crystal, space group, system, experiment, theory, remark, result
LiGaO2, Pna21, "(100) surface, 8.1 Å film", -, MACE-MPA-0 (machine-learned potential), -, surface energy 1.20 J m-2
Li3PS4, I-42m, -, -, PBE+D3(BJ), doubtful: it includes the strain energy of another functional's geometry, ΔHf -1.03 eV atom⁻¹
RuNi2AgAl4, R-3m, "Si on the Al site (SiAl) (next to 1 Ag, 6 Al, 4 Ni and 3 Ru), doped with 25% silicon", -, GGA-PBE, -, unit-cell parameter a 4.180 angstrom; mean distance between the dopant and its 14 nearest neighbours 2.730 angstrom; change in average atomic volume -1.633 %
rock-salt SrO(110) surface, -, 3.6 Å thick film, -, GGA-PBEsol, doubtful: it includes the strain energy of another functional's geometry, surface energy 0.97 J m-2
ZnO, P42/mnm, "(100) surface, 11.1 Å film", ZnO (P63mc): ionisation energy 7.82 eV (photothreshold), GGA-PBEsol, -, valence band maximum below the vacuum level 5.72 eV
ordered Mg0.2Hg0.8Te, F222, "In on the Hg site (InHg) (site 1 of 2), 1-in-12 replacement", -, LDA, -, calculated energy gap between occupied and unoccupied states 0.000 eV
Cu2O, Pn-3m, "(111) surface, 12.4 Å film", "ionisation energy 5.54 eV (cuprite, simple cubic, (111) face, 300 K, photoemission with 6 eV laser light)", GGA-PBEsol, -, valence band maximum below the vacuum level 4.85 eV
ordered W0.5Mo0.5S1.5Se0.5, P3m1, "Fe on the Mo site (FeMo), 1-in-4 replacement", -, PET-OMat-S+D3(BJ) (machine-learned potential), -, ΔE_sub 2.46 eV
Zr3PtS4Te4, Pm, -, -, r²SCAN, -, electronic density of states near the Fermi level (within about 0.4 eV) 0.174 states/eV per atom
Fe2PtPd(110) surface, Pmmm, 8.7 Å thick film, -, GGA-PBEsol, -, surface energy 2.06 J m-2
Ag3O4(010) surface, P21/c, 4.6 Å thick film, -, PBE+D3(BJ), -, work function 6.34 eV
BaZnPF(100) surface, P4/nmm, 8.3 Å thick film, -, r²SCAN, doubtful: it includes the strain energy of another functional's geometry, surface energy 0.67 J m-2